DFT results

NbTiN2 (P4/nmm) / GGA-PBEsol (remark: without LO-TO splitting) / ω_max(Γ): 581 cm-1
rock-salt quicklime (Fm-3m), (001)-plane biaxial strain: +1.2% / GGA-PBEsol (remark: without LO-TO splitting) / ω_max(Γ): 295 cm-1; vs expt.: unstrained CaO (Fm-3m): highest zone-centre phonon 311 cm⁻¹